First-principles data

| compound | symmetry | case | theory | remark | result | expt. |
|---|---|---|---|---|---|---|
| SnSi<sub>3</sub>CGe<sub>3</sub> | #8 | +1.5% equibiaxial strain in (001) | DFT (PBEsol) | - | energy relative to the unstrained cell 4.646 meV/atom; mean in-plane stress, positive in tension 2.534 GPa | - |
| magnesiocoulsonite (MgV<sub>2</sub>O<sub>4</sub>) | - | - | DFT (PBE) | not the ground state | largest spin moment on one atom 1.811 μB; energy relative to the Imma structure -59.31 meV/atom | ordered moment 0.47 μB (for V, the component along c, at a low temperature, by neutron diffraction, on a single crystal) |
| GaTe | R3m | - | HSE06@PBE | - | theoretical band gap 0.47 eV | GaTe (layered, C2/m): band gap 1.8 eV (0 K) |
| HfV | P-6m2 | at 10 GPa | DFT (PBEsol) | - | lattice constant a 2.939 Å; lattice constant c 4.446 Å; density 11.46 g/cm³; mean distance to the nearest neighbour 2.797 Å; shortest distance from V to its first shell of neighbours 2.797 Å; longest distance from V to its first shell of neighbours 2.939 Å | - |
| LuScSi<sub>2</sub>O<sub>7</sub> | #5 | - | r2SCAN meta-GGA | - | hole mass (harmonic mean over directions) 3.115 m_e | - |
| WMo<sub>3</sub>S<sub>4</sub>Se<sub>4</sub> | #8 | - | DFT-LDA | - | hole mass (harmonic mean over directions) 0.801 m_e | - |
| HfTi<sub>3</sub>Si<sub>2</sub>Ge<sub>2</sub> | #25 | - | DFT (PBE) | - | density of states within about 0.2 eV of the Fermi level 0.524 states/eV per atom | - |
| CrB-type SrSi | - | - | PW91 | - | volume 27.7 Å³/atom | volume 27.64 Å³/atom (diffraction) |